We ran PBE+D3(BJ) on 1T-SnS2 (at a pressure of 4.5 GPa) and found that its GH is 33.88 GPa, its Hill Young's modulus EH is 87.20 GPa, its elastic stiffness constant C11 is 155.6 GPa, its elastic stiffness constant C12 is 50.39 GPa and its elastic stiffness constant C13 is 42.66 GPa.
When ScAs in Fm-3m, no. 225 (at the lattice parameters of ScS) is calculated with r²SCAN, the DOS near EF (about ±0.2 eV) is 0.112 states/eV per atom.
When hcp K in P6_3/mmc, no. 194 is calculated with PBEsol, the DOS near EF (about ±0.2 eV) is 0.746 states/eV per atom, the average electron speed at the Fermi level is 7.899 10⁵ m/s, the orientationally averaged unscreened plasma frequency is 4.233 eV, the ab-plane unscreened plasma frequency is 4.240 eV, the ħω_p,c is 4.220 eV and the direction-averaged ρλ is 21.68 10⁻¹⁶ Ω m². Experiment gives K (Im-3m) a plasma energy of 3.9 eV and a plasma energy of 3.94 eV (from optical plasma edge, core polarisation neglected).
When wurtzite BeO ((0001) in-plane biaxial strain of -1.5%, no out-of-plane cell relaxation) is calculated with PBEsol, the ΔE vs. the undeformed cell is 6.198 meV per atom and the average in-plane stress (tensile positive) is -9.054 GPa.
When hawleyite (CdS) (at a pressure of 4 GPa) is calculated with SCAN, the mh* (harmonic average over directions) is 0.338 m₀. Measurements on CdS (P63mc) at ambient pressure find a hole mass of 0.81 m_e (300 K).
We ran PET-OMAD-S (machine-learned potential) on TiNbH4 in P4/mmm, no. 123 and found that its vt (polycrystal) is 2.027 km s⁻¹ and its θD from the mean sound velocity is 353.9 K.
When WRu2Al in Fm-3m, no. 225 is calculated with PET-MAD-S 1.6 (machine-learned potential), the average volume per atom is 14.2 Å³ per atom.
We ran PBEsol on HSE06 bands + spin-orbit coupling on zinc-blende ZnSe in F-43m, no. 216 (uniaxial [111] strain of -2%) and found that its direction-averaged μe at 300 K is 803.2 cm2/V·s, its longitudinal electron mobility (parallel to stress, 300 K) is 783.1 cm2/V·s, its average μe perpendicular to the stress direction at T = 300 K is 813.3 cm2/V·s, its μp at 300 K (isotropic average) is 110.1 cm2/V·s, its hole mobility parallel to the applied stress at 300 K is 200.0 cm2/V·s and its average μh normal to the stress axis at 300 K is 65.15 cm2/V·s. Experimentally, ZnSe (F-43m) has a hole mobility of 28 cm²/(V s) (300 K, undoped). Experimentally, unstrained ZnSe (zincblende, F-43m) has an electron mobility of 530 cm²/(V s) (298 K).
When zinc-blende BP is calculated with GW (G₀W₀@LDA), the theoretical band gap Eg is 2.06 eV. In the lab, BP (F-43m) shows a band gap of 2.1 eV (indirect).
We ran PBEsol on CaMg2Sb2 in P-3m1, no. 164 (ε_biax = +0.5% in the (0001) plane) (remark: without LO-TO splitting) and found that its maximum zone-center phonon frequency (no LO-TO splitting) is 243 cm^-1.
When Li2CN2 in I4/mmm, no. 139 (uniaxial [001] strain of +2%) is calculated with PBEsol, the unit cell dimension a is 3.625 Å, the lattice parameter c is 8.867 Å, the crystallographic density Dx is 1.536 g cm⁻³, the mean distance to the closest neighbouring atom is 1.566 Å, the shortest Li–neighbor distance in the first coordination shell is 2.061 Å and the maximum distance from Li to its first-shell neighbors is 2.061 Å. As measured, unstrained Li2CN2 (I4/mmm) has a = 3.687, c = 8.668 Å (diffraction). As measured, unstrained Li2CN2 (tetragonal, I4/mmm) has a density of 1.51 g/cm³.
When NiRuAl in P3m1 is calculated with PBEsol (remark: doubtful: the k-mesh, or the interpolation on it, may be too coarse), the basal-plane resistivity due to electron-phonon scattering at 300 K is 39.13 μΩ·cm, the c-axis ρe-ph at 300 K is 36.05 μΩ·cm, the λe-ph is 0.429 and the mean free path of electrons at 300 K is 4.202 nm.
We ran PBE+rVV10L on B11 TiAg in P4/nmm, no. 129 (ε_biax = +1.5% in the (001) plane) and found that its average volume per atom is 17.4 Å³ per atom. When unstrained TiAg (P4/mmm) is measured, the volume is 17.17 Å³/atom (diffraction).
When BeTe in F-43m (at 2 GPa) is calculated with PET-OMAD-S (machine-learned potential), the average volume per atom is 21.4 Å³ per atom.
When C54 TiSi2 is calculated with LDA, the average volume per atom is 13.5 Å³ per atom. Experiment gives it a volume of 14.14 Å³/atom (diffraction).
We ran PBEsol on ordered Cd0.5Zn0.5S in P6_3mc, no. 186 (at the lattice parameters of HgZnS2) and found that its mean distance to the closest neighbouring atom is 2.381 Å and its average distance from the Cd site to its 4 nearest neighbors is 2.502 Å.